{"formula": "TlSe-type In0.5Ga0.5Te", "sg": "#140", "case": "-3% biaxial strain parallel to (100)", "xc": "DFT (PBEsol)", "volume [Å³/atom]": 27.4}
{"formula": "C6H11Cl3O2", "sg": "P21/c", "case": "at 2 GPa", "xc": "r2SCAN+D3(BJ)", "volume [Å³/atom]": 8.9, "experiment": "C6H11Cl3O2 (P21/c) at ambient pressure: volume 10.42 Å³/atom (223 K, diffraction)"}
{"formula": "Ir2NiCu2Al5", "sg": "Cm", "case": "-3% biaxial strain in the (010) plane", "xc": "r2SCAN meta-GGA", "volume [Å³/atom]": 13.6}
{"formula": "EuPtGe3", "sg": "#107", "xc": "DFT (PBEsol)", "volume [Å³/atom]": 19.6, "experiment": "volume 20.05 Å³/atom (293 K, diffraction)"}
{"formula": "TiRu6Si5", "sg": "#65", "case": "+0.5% [010] uniaxial strain", "xc": "DFT (PBEsol)", "volume [Å³/atom]": 12.6}
{"formula": "Nb3Ir", "sg": "#223", "case": "+1% [111] uniaxial strain", "xc": "DFT (PBEsol)", "volume [Å³/atom]": 16.7, "experiment": "unstrained Nb3Ir (Pm-3n): volume 16.92 Å³/atom (diffraction)"}
{"formula": "Ru2NiAl2", "sg": "I4mm", "xc": "DFT (PBEsol)", "volume [Å³/atom]": 12.7}
{"formula": "Lu2Br5", "sg": "#11", "case": "+3% [010] uniaxial strain", "xc": "rVV10", "volume [Å³/atom]": 28.8}
{"formula": "LiNa2F6", "sg": "#150", "xc": "DFT (PBEsol)", "volume [Å³/atom]": 11.4}
{"formula": "Ni2RuAl4", "sg": "#160", "xc": "HSE06 hybrid DFT", "volume [Å³/atom]": 13.5}
{"formula": "Ce2N2Cl5", "sg": "#65", "case": "4 GPa", "xc": "r2SCAN meta-GGA", "volume [Å³/atom]": 24.1}
{"formula": "ZrPt2S3Se3", "sg": "P3m1", "xc": "r2SCAN+D3(BJ)", "volume [Å³/atom]": 21.3}
{"formula": "ScRu2As2", "sg": "#139", "xc": "OFR2", "volume [Å³/atom]": 16.6}
{"formula": "WCrCo6", "sg": "#25", "xc": "PET-OMat-S (machine-learned potential)", "volume [Å³/atom]": 11.1}
{"formula": "C12F8N4O2", "sg": "#12", "xc": "rVV10", "volume [Å³/atom]": 11.5}
{"formula": "CuAuSn", "sg": "#139", "case": "+1% biaxial strain parallel to (001)", "xc": "SevenNet-l3i5 (machine-learned potential)", "volume [Å³/atom]": 19.0}
{"formula": "delafossite CuAlO2", "sg": "R-3m", "case": "+2% uniaxial strain along [0001]", "xc": "DFT (PBEsol)", "volume [Å³/atom]": 10.1, "experiment": "unstrained CuAlO2 (R-3m): volume 10.04 Å³/atom (diffraction)"}
{"formula": "BaIn4GeSi2", "sg": "#123", "xc": "DFT-LDA", "volume [Å³/atom]": 24.4}
{"formula": "LaCuAg3Si2", "sg": "Amm2", "case": "-1.5% biaxial strain in the (001) plane", "xc": "PET-OMat-S (machine-learned potential)", "volume [Å³/atom]": 18.2}
{"formula": "Sr6In2O", "sg": "#225", "case": "+1% [111] uniaxial strain", "xc": "DFT (PBEsol)", "volume [Å³/atom]": 32.8}
{"formula": "In6AlP5Sb2", "sg": "#160", "case": "-2.4% biaxial strain parallel to (0001)", "xc": "DFT (PBEsol)", "volume [Å³/atom]": 26.2}
{"formula": "Al", "sg": "#223", "xc": "DFT (PBEsol)", "volume [Å³/atom]": 16.6, "experiment": "Al (Fm-3m): volume 16.60 Å³/atom (diffraction)"}
{"formula": "hexagonal close-packed Mg", "case": "+2% biaxial strain parallel to (0001)", "xc": "DFT (PBEsol)", "remark": "doubtful: the k-mesh, or the interpolation on it, may be too coarse", "volume [Å³/atom]": 23.0, "experiment": "unstrained Mg (P63/mmc): volume 23.79 Å³/atom (diffraction)"}
{"formula": "Nb3VCr2Co2", "sg": "#63", "xc": "PET-OMat-S (machine-learned potential)", "volume [Å³/atom]": 14.1}
{"formula": "Cr2MoVN4", "sg": "P-6m2", "xc": "r2SCAN+rVV10", "volume [Å³/atom]": 8.6}
{"formula": "Mn5Ni", "sg": "#189", "xc": "DFT (PBEsol)", "volume [Å³/atom]": 10.3}
{"formula": "AgAu2Pb", "sg": "#36", "xc": "WC", "volume [Å³/atom]": 19.9}
{"formula": "CuGa2Te4", "sg": "I-42m", "case": "started as I-42m", "xc": "r2SCAN+SOC", "volume [Å³/atom]": 29.5}
{"formula": "Rb3TaS4", "sg": "#217", "xc": "PET-OMat-S (machine-learned potential)", "volume [Å³/atom]": 34.2}
{"formula": "Hf5TaAg2", "sg": "#115", "case": "-2.4% [001] uniaxial strain", "xc": "r2SCAN meta-GGA", "volume [Å³/atom]": 19.7}
{"formula": "TiV2W", "sg": "#71", "xc": "DFT (PBEsol)", "volume [Å³/atom]": 14.4}
{"formula": "BaCa2Al", "sg": "#63", "xc": "r2SCAN meta-GGA", "volume [Å³/atom]": 40.2}